Computed values

Task: estimate the LDA+U result for NiCoF4 (Cmmm) (+3.6% biaxial strain in the (001) plane, other dimensions held).
Answer: net magnetic moment 0.17 μB/atom

Task: estimate the PET-OMat-S (machine-learned potential) result for rutile-type manganese(II) fluoride.
Answer: volume 13.8 Å³/atom
In experiments on it, the volume is 13.11 Å³/atom (diffraction).

Task: estimate the SCAN result for AlNaTe2 (I4/mcm).
Answer: volume 29.0 Å³/atom

Task: estimate the DFT (PBEsol) result for CdPbTe2 (R-3m) (remark: without LO-TO splitting).
Answer: highest zone-center phonon frequency 112 cm-1

Task: estimate the PET-OMAD-S+D3(BJ) (machine-learned potential) result for Hf2Si3C5 (P3m1) (+1% biaxial strain in the (11-20) plane).
Answer: volume 12.4 Å³/atom

Task: estimate the DFT (PBEsol) result for SnGaNi6 (P-6m2) (remark: doubtful).
Answer: density of states within about 0.2 eV of the Fermi level 0.840 states/eV per atom

Task: estimate the rev-vdW-DF2 result for 2H-tungsten ditelluride (+1.5% uniaxial strain along [1-100]).
Answer: volume 26.8 Å³/atom

Q: What does DFT (PBEsol) give for CuNiCo (C2) (-3% biaxial strain in the (010) plane)?
A: The net magnetic moment is 0.71 μB/atom.

Q: What does DFT (PBEsol) give for 4H-silver (P63/mmc)?
A: The volume is 16.7 Å³/atom.
Experiment gives it a volume of 18.04 Å³/atom (diffraction).

Q: What does DFT (r2SCAN) give for Al3Hf2C4 (P63/mmc)?
A: The density of states within about 0.4 eV of the Fermi level is 0.093 states/eV per atom.

Q: What does DFT (r2SCAN) give for AlNaSTe (Pmm2)?
A: The mean electron effective mass is 0.28 m_e.

Task: estimate the MACE-MPA-0 (machine-learned potential) result for Sn2Cd2S2TeSe (Pmm2) (remark: without LO-TO splitting).
Answer: highest zone-center phonon frequency 221 cm-1

Task: estimate the DFT (PBEsol) result for ordered W0.5Mo0.5O3 (P21) (+2.25% uniaxial strain along [100]).
Answer: volume 13.8 Å³/atom

Task: estimate the PBE+D3(BJ) result for Nb3MoS8 (Cm) (-2.4% biaxial strain in the (100) plane).
Answer: longest distance from Nb to its first shell of neighbours 2.462 Å and strain normal to the (100) plane 0.833 %

Q: What does PET-OMAD-S (machine-learned potential) give for ordered Si0.5Sn0.5 (Pmma) (remark: without LO-TO splitting)?
A: The highest zone-center phonon frequency is 420 cm-1.

Task: estimate the PET-OMat-S (machine-learned potential) result for GaAlP2 (P3m1) (P3m1 order with 38% unlike pairs).
Answer: formation energy -0.52 eV/atom

Q: What does MACE-MPA-0 (machine-learned potential) give for NiCo4Si10 (C2/m)?
A: The formation energy is -0.48 eV/atom.

Task: estimate the DFT (PBEsol) result for W3Ta2CN4 (Amm2).
Answer: formation energy -0.68 eV/atom

Q: What does DFT (r2SCAN) give for HfZrSiGe (Pm) (+1% biaxial strain in the (001) plane)?
A: The lattice constant a is 5.373 Å, the lattice constant b is 3.821 Å, the lattice constant c is 7.498 Å, the density is 8.552 g/cm³, the mean distance to the nearest neighbour is 2.631 Å and the shortest distance from Zr to its first shell of neighbours is 2.723 Å.

Q: What does AM05 give for delafossite copper gallium oxide (R-3m)?
A: The elastic constant C11 is 235.4 GPa, the elastic constant C12 is 79.23 GPa, the elastic constant C13 is 105.8 GPa and the elastic constant C33 is 504.2 GPa.

Task: estimate the DFT-LDA result for TiNbPb2O6 (P4/mmm).
Answer: net magnetic moment 0.00 μB/atom

Task: estimate the DFT (r2SCAN) result for β-tungsten disilicide.
Answer: bulk modulus 238 GPa
Measurements on WSi2 (I4/mmm) find a bulk modulus of 222 GPa.

Task: estimate the DFT (PBE) result for InScO3 (Cm).
Answer: lattice constant a 12.13 Å, lattice constant b 3.253 Å, lattice constant c 6.894 Å, density 5.298 g/cm³, mean distance to the nearest neighbour 2.080 Å and β of the conventional cell 106.7 °

Task: estimate the DFT (r2SCAN) result for delta-AuSn (P63/mmc).
Answer: density of states within about 0.2 eV of the Fermi level 0.307 states/eV per atom, mean Fermi velocity 11.85 10⁵ m/s, shear modulus (Hill average) 22.87 GPa, Young's modulus (Hill average) 63.01 GPa, elastic constant C11 108.4 GPa and elastic constant C12 78.65 GPa
Measurements on it find a Young's modulus of 87 GPa (nanoindentation).